Q: What does RPBE give for a (001) film of PdAl (about 7 Å thick, with Ge for the outermost Al)?
A: The work function is 4.18 eV.

Q: What does PET-OMat-S (machine-learned potential) give for a 2D sheet of Ga6SSe3Te2?
A: The average in-plane Young's modulus of the sheet is 61.19 N/m.

Task: estimate the PET-OMat-S (machine-learned potential) result for ordered MoAs0.5P0.5 (Pmc2_1, #26).
Answer: cell volume per atom 15.6 Å^3/atom

Task: estimate the DFT (LDA) result for the (10-11) facet of rhombohedral Sb (R-3m, #166) (10.8 Å thick film) (remark: doubtful).
Answer: work function 4.67 eV
Experimentally, Sb (R-3m) has a work function of 4.56 eV (approximate, photoelectric threshold).

Q: What does PBE+D3(BJ) give for a 2D sheet of InS (P6_3/mmc, #194) (3L)?
A: The CBM effective mass is 0.21 mₑ.

Q: What does PBE+D3(BJ) give for a sheet of WMo2S6 (Cm) (2 layers) (remark: doubtful)?
A: The ionization energy is 5.31 eV.

Q: What does revPBE give for AgCuInSn (P3m1, #156)?
A: The electronic DOS in a window of about ±0.2 eV centered on the Fermi energy is 0.376 states/eV per atom and the mean Fermi speed is 9.708 10⁵ m/s.

Q: What does DFT (PBEsol) give for ordered BeCd0.5Zn0.5Se2 (Cm, #8)?
A: The bulk modulus K is 67 GPa.

Q: What does DFT (r2SCAN) give for the (1 0 0) facet of NiRuSi4 (C2/m, #12) (12.5 Å thick film)?
A: The electronic DOS in a window of about ±0.2 eV centered on the Fermi energy is 0.331 states/eV per atom.

Q: What does PBE+D3 give for O substituting for N (site 4 of 4) in alpha-Si3N4 (P31c) (1 in 16)?
A: The calculated largest spacing between adjacent energy levels near the Fermi level is 4.698 eV and the calculated energy of the lowest unoccupied state relative to the highest occupied state is 0.000 eV.
As measured, undoped Si3N4 (P31c) has an optical gap of 5.6 eV (powder, diffuse reflectance edge).

Task: estimate the revPBE+D3(BJ) result for the point defect Bi_Ge (site 3 of 3) in ordered Ge1.5Si1.5N4 (Pm, #6) (substituted fraction x = 1/6) (remark: doubtful: it includes the strain energy of another functional's geometry).
Answer: energy of substitution 5.47 eV

Task: estimate the MACE-MPA-0 (machine-learned potential) result for a neutral Si vacancy (next to 9 Si, 3 Ti and 2 Zr) in ZrTiSi4 (F222) (36-atom cell, from the pure elements) (remark: doubtful).
Answer: ΔEf 1.59 eV